Computed values

PBE predicts that the (110) surface of MnCuZn2 in P4/mmm (5.8 Å film) has a mean nearest-neighbour distance of 2.582 Å, an extent of the slab's atomic coordinates along the surface normal of 3.902 Å and a minimum interatomic distance of 2.543 Å.
r2SCAN gives a 2D sheet of rhombohedral palladium dibromide (PdBr₂) in R3̄m, No. 166 (1-layer) an E_vac − EF of 5.6 eV.
rSCAN gives W substituting for Nb in TaNbC2 in R-3m (1 in 7) a density of states within about 0.4 eV of the Fermi energy of 0.328 states/eV per atom.
LDA predicts that a 2D sheet of trigonal hafnium dioxide (HfO₂) in P3̄m1, No. 164 (1-layer) has a theoretical smallest valence-to-conduction band gap at the same k-point of 5.265 eV. As measured, bulk HfO2 (phase not stated) has a smallest direct gap of 5.9 eV.
PBE+D3(BJ) gives orthorhombic antimony tritelluride (Sb₂Te₃) in Pnma, No. 62 (remark: doubtful) a reciprocal of the direction-averaged inverse hole effective mass of 1.282 m_0. In the lab, Sb2Te3 (R-3m) shows a hole mass of 0.34 m_e (lower valence band, pocket principal axis m2).
PBEsol gives an In-on-La substitution (In(La)) in monoclinic LaLuF₆ in P2/m, No. 10 (sublattice concentration 1/4) an energy of substitution of 6.3 eV.
PBEsol predicts that the (112̄0) facet of hexagonal CoNi in P6̄m2, No. 187 (d_slab = 7.3 Å) has a magnetic moment per atom of 1.2 Bohr magnetons per atom.
PBEsol predicts that hexagonal Cs₆CuAgO₂ in P6̄m2, No. 187 has a formation energy per atom of -0.5 eV per atom.
HSE06 gives trigonal Cu₂AlGaO₄ in P3̄m1, No. 164 a theoretical widest band gap in the vicinity of the Fermi level of 2.796 eV and a theoretical E_LUMO − E_HOMO of 2.796 eV. In experiments on CuAl0.5Ga0.5O2 (alloy, R-3m), the band gap is 2.84 eV (optical absorption).
PBEsol gives tetragonal Cs₄F₂ICl in P4/m, No. 83 a highest phonon frequency at q = 0 for the cell used in the calculation of 202.6 cm⁻¹.
PBE predicts that the (001) facet of orthorhombic Ti₃CN₂ in Immm, No. 71 (d_slab = 9.0 Å) has an E_vac − EF of 3.0 eV.
GLLB-SC predicts that a 2D sheet of monoclinic WMoTe₄ in Cm, No. 8 (1-layer) has an electron band mass of 0.43 m_0.
PBEsol gives a (110) film of ScS (about 9 Å thick, with In for the outermost Sc) an E_vac − EF of 3.7 eV.
PBEsol gives Ga on a lattice site (Ga(Pd)) in fcc palladium (sublattice concentration 1/27) (remark: doubtful: the average over energy may be far from the value at the Fermi level itself, and can even change the other way) a density of states within about 0.4 eV of the Fermi energy of 1.368 states/eV per atom.
r2SCAN gives the (100) facet of tetragonal Sr₂ZrTiO₆ in I4/m, No. 87 (d_slab = 5.6 Å) an EA of 1.6 eV.
AM05 predicts that a neutral As interstitial (Asᵢ) in trigonal GaAlPAs in P3m1, No. 156 (simulation box of 36 atoms) (remark: doubtful) has a total spin moment per cell of 0.116 μ_B and a highest spin moment of any atom of 0.039 μ_B.
PBEsol gives a neutral Mo-on-Se antisite defect (Mo(Se)) in a sheet of molybdenum(IV) selenide (MoSe₂) (biaxial strain ε∥ = -1%, cell size 36 atoms) (remark: doubtful) a VBM depth below vacuum of 4.7 eV.
r2SCAN predicts that a N-on-S substitution (N(S)) in rock-salt strontium sulphide (sublattice concentration 1/27) (remark: doubtful) has an energy of substitution of 5.4 eV.
EAM (force field) gives tetragonal CoCu₂ in I4/mmm, No. 139 a lowest zone-center optical phonon frequency (negative if imaginary) of 150.2 cm⁻¹.
MACE-MPA-0 (machine-learned potential) predicts that orthorhombic NiAsP in Pca2₁, No. 29 has a formation energy per atom of -0.3 eV per atom.
PBEsol predicts that the (11-20) surface of AgBiPI in R3m (6.1 Å film) has a mean nearest-neighbour distance of 2.619 Å, an extent of the slab's atomic coordinates along the surface normal of 4.933 Å and a minimum interatomic distance of 2.292 Å.
LDA predicts that trigonal Sn₃CGe₂ in P3m1, No. 156 (remark: doubtful) has a density of states within about 0.4 eV of the Fermi energy of 0.160 states/eV per atom.
PBE predicts that La4TeS3O4 in Cm has a mixing energy relative to LaSO and LaTeO in the Cmce structure of 5.350 meV/atom.
MS2 gives the (112̄0) facet of rhombohedral Sn₂SSe in R3̄m, No. 166 (d_slab = 4.1 Å) an EA of 3.6 eV.